With HSE06, we obtain for Ba3Al2P4 (Pnma) a calculated least direct gap of 2.02 eV and a calculated band gap with spin-orbit coupling of 2.01 eV. In the lab, O3 Rb2 Si1 (P21/c) shows a volume of 19.01 Å³/atom (diffraction). With HSE06, we obtain for O3 Rb2 Si1 (Cmcm, No. 63) a volume of 18.6 Å³/atom. Calculations on a (001)-oriented surface of Cr1 O5 P1 (P4/n, No. 85) with r2SCAN yield an ionization energy of 7.69 eV. Calculations on dysprosium protactinium oxide (DyPaO4) (I4_1/a, No. 88) with HSE06 (remark: 4f levels left out) yield a calculated least direct gap of 4.78 eV.